Computed values

monoclinic Hg1 S3 Te2 Zn4 (010) (Cm), thickness t = 4.1 Å | DFT-HSE06 | surface energy 0.2 J/m²
hexagonal Sn2 Ta1 (0001) (P6_422), thickness t = 12.3 Å | DFT-HSE06 | density of states within about 0.2 eV of the Fermi level 0.661 states/eV per atom
monoclinic Mg2 S1 Se4 Zn3 (010) (Cm), thickness t = 6.0 Å | r²SCAN+SOC (remark: doubtful: it includes the strain energy of another functional's geometry) | surface energy 0.5 J/m²
RuZn6 (Fm-3m) | DFT-HSE06 | density of states within about 0.4 eV of the Fermi level 0.290 states/eV per atom
tetragonal Ag1 Ba1 Mg1 (100) (I4/mmm), thickness t = 7.1 Å | PET-OMAD-S (machine-learned potential) | surface energy 0.5 J/m²
Ca2MnSbO6 (C2/m), neutral Mn-on-Ca antisite, 40-atom cell | DFT-HSE06 (remark: not the ground state) | mean outward shift of the defect site's first shell of neighbours -0.130 Å | largest shift of a host atom 0.239 Å
orthorhombic Ba1 O6 Pb1 Zr2 (Imm2) | DFT (LDA) | energy of formation -3.4 eV per atom
K2TlBr3 (Immm), (100) surface, 9.3 Å film | BLYP | ionization potential 5.0 eV
tetragonal Ni3 Zr5 (P-4m2) | DFT-PBEsol | volume 17 Å³ per atom
Y2CBr2 (R-3m), sheet, 1 layer | DFT (LDA) | electron affinity 5.1 eV
δ-AuSn (P6_3/mmc), yttrium incorporated on the gold sublattice, sublattice concentration 1/16 | DFT-HSE06 | density of states within about 0.4 eV of the Fermi level 0.334 states/eV per atom
monoclinic Bi1 S2 Sb3 Te4 (Pm) | r²SCAN+D3(BJ) | volume 31 Å³ per atom
tetragonal Mg2 Pb1 Zr1 (P4/mmm) | DFT-r2SCAN | density of states within about 0.4 eV of the Fermi level 0.448 states/eV per atom
orthorhombic Li2 O3 Si1 (110) (Cmc2_1), thickness t = 9.3 Å | DFT-r2SCAN | ionization potential 6.0 eV
trigonal Ca3 Cu2 P4 Zn2 (P-3m1), neutral calcium vacancy (next to 6 Cu and 6 P), relative to the pure elements, supercell of 33 atoms | DFT-PBEsol | defect formation energy 3.7 eV
cubic Al16 Ir7 Ti6 (Fm-3m), gallium incorporated on the aluminum sublattice (13-fold site), sublattice concentration 1/16 | DFT-PBEsol | substitution energy 0.6 eV
orthorhombic B1 C1 Mo2 Ta1 (Pmc2_1) | rev-vdW-DF2 (remark: doubtful: it includes the strain energy of another functional's geometry) | energy of formation -0.1 eV per atom
trigonal As2 Cu2 La1 Sr1 (P-3m1) | HISS | density of states within about 0.4 eV of the Fermi level 0.262 states/eV per atom
Al1 Ir1 Ru1 Ti1, (110) slab, thickness of about 11 Å, with substitution of the outermost Al by In | HISS (remark: doubtful: this k-mesh is coarse for a metal) | work function 4.4 eV
monoclinic Ag2 O3 S1 (001) (P2_1/c), thickness t = 4.7 Å | DFT-r2SCAN | surface energy 0.4 J/m²
Be2ZnTe3 (Cc), Cu substituting for Zn, 1 in 6 | DFT-r2SCAN | lattice constant a 7.103 Å | lattice constant b 12.28 Å | lattice constant c 7.082 Å | mean distance from the doped site to its 4 nearest neighbours 2.563 Å | change in volume per atom -0.831 %
Ca2NbNi3As4 (C222), Sc substituting for Ca, 1 in 6 | DFT-HSE06 | substitution energy 0.2 eV
SrMo2Si2C (P4/mmm) | vdW-DF3-opt2 | density of states within about 0.4 eV of the Fermi level 0.478 states/eV per atom
orthorhombic Cd5 O8 Sn1 Zn1 (Immm) | DFT-PBEsol (remark: doubtful: the cell and its end members may not have kept one structure) | energy of mixing from Cd6SnO8 and Zn6SnO8 in the Fm-3m structure 19.41 meV/atom
ferroelectric LiNbO3 (R3c), Lu substituting for Nb, 1 in 8 | DFT-HSE06 (remark: doubtful: it includes the strain energy of another functional's geometry) | substitution energy 3.9 eV
monoclinic Pb2 Se1 Sn2 Te3 (010) (C2/m), thickness t = 6.7 Å | r²SCAN+rVV10 | computed band gap 0.0 eV
orthorhombic Ag8 Ba3 (Immm), palladium incorporated on the silver sublattice (site 3 of 4), 12.5% Pd-doped | DFT-HSE06 | density of states within about 0.4 eV of the Fermi level 0.320 states/eV per atom
hexagonal O3 Te1 (P6_322), neutral hydrogen interstitial defect, 48-site supercell | revTPSS | computed widest gap near the Fermi level 0.485 eV | computed gap between filled and empty levels 0.000 eV [experimental value: undoped O3 Te1 (R-3c): band gap 3.1 eV (reanalysis of a published diffuse reflectance spectrum)]
monoclinic Cd3 O7 Zn4 (Cm) | DD-r²SCANH | computed widest gap near the Fermi level 1.904 eV | computed gap between filled and empty levels 1.904 eV
monoclinic Cd1 Mg2 Te3 (Cc), bismuth incorporated on the tellurium sublattice (site 1 of 3), sublattice concentration 1/18 | DFT-HSE06 (remark: doubtful: it includes the strain energy of another functional's geometry) | substitution energy 2.6 eV
rhombohedral Ag1 F6 Ru1 (R-3) | DFT-r2SCAN | largest spin moment on one atom 2.101 μB
hexagonal Co3 Ni2 Pd1 (11-20) (P-6m2), thickness t = 7.6 Å | DFT-PBEsol | density of states within about 0.2 eV of the Fermi level 1.294 states/eV per atom | spin polarisation near the Fermi level -78.38 % | largest spin moment on one atom 1.987 μB